DFT results

## AlHPRb (space group P6_3mc, #186), (0001) biaxial strain, ε = -3%
SCAN results
E_strained − E_unstrained: 14.75 meV per atom
mean in-plane normal stress in the tension-positive convention: -3.752 GPa

## intermetallic V3Pd6Zn2Cd (space group Cmmm, #65)
SevenNet-0 (machine-learned potential) results
polycrystalline transverse sound velocity: 2.044 km/s
elastic Debye temperature θD: 277.9 K

## CdMg3STe3 (space group R3m, #160)
r²SCAN results
lowest optical phonon frequency at Γ (imaginary shown as negative): 51.05 cm-1
relative permittivity εr (electronic contribution, averaged over directions): 5.261
n∞ (orientational average): 2.294
signed birefringence (nε − nω): -0.046

## AlSeTe3TlZn (space group P1, #1)
AM05 results
E_form: -0.34 eV atom⁻¹

## indium aluminum oxide InAlO3 (space group Pmn2_1, #31)
HSE06 results
electron band mass: 0.40 m_e

## intermetallic Au4Zn2Al (space group I4/mmm, #139)
r²SCAN results
E_form: -0.23 eV atom⁻¹

## calcium zinc oxide Ca3ZnO4 (space group Cmmm, #65)
r²SCAN results
V/N: 12.8 Å³ per atom

## lanthanum nickel zinc germanide LaNiZnGe (space group R3m, #160)
PET-OMat-S (machine-learned potential) results
GH: 31.27 GPa
Hill Young's modulus EH: 82.91 GPa
c11: 135.8 GPa
c12: 68.82 GPa
c13: 56.40 GPa
c33: 95.39 GPa

## rubidium scandium oxide RbScO2 (space group P6_3/mmc, #194), uniaxial strain ε = +2% along [1-100]
MS0 results
V/N: 15.1 Å³ per atom
experiment: unstrained RbScO2 (P63/mmc): volume = 14.63 Å³/atom (diffraction)

## Mo2PtAg (space group Pmm2)
EAM (force field) results
GH: 31.95 GPa
Hill Young's modulus EH: 89.01 GPa
Poisson's ratio νH in the Hill approximation: 0.393
polycrystalline longitudinal elastic wave velocity vl: 3.836 km/s
polycrystalline transverse sound velocity: 1.611 km/s
elastic Debye temperature θD: 212.2 K

## magnesium tantalum oxide Mg4Ta2O9 (space group P6_3/m, #176)
HSE06 results
calculated energy band gap: 5.96 eV

## ScPdPtZn (space group F-43m)
HSE06 results
E_form: -1.04 eV atom⁻¹

## AuAlS2 (space group I4/mcm)
WC results
density of states N(E) averaged over approximately EF ± 0.2 eV: 0.186 states/eV per atom

## Se3TeW2 (space group P3m1, #156), +3% (0001) biaxial strain, out-of-plane dimension fixed
M06-SX results
calculated smallest direct gap: 1.185 eV

## titanium platinum nickel germanide Ti2PtNiGe2 (space group R3m, #160)
CAM-B3LYP results
calculated smallest direct gap: 4.177 eV

## indium gallium iodide InGaI6 (space group C2, #5), in the unit cell of InGaAt6
PET-MAD-S 1.6+D3(BJ) (machine-learned potential) results
remark: without LO-TO splitting
highest-frequency Γ mode without LO–TO splitting: 178 cm-1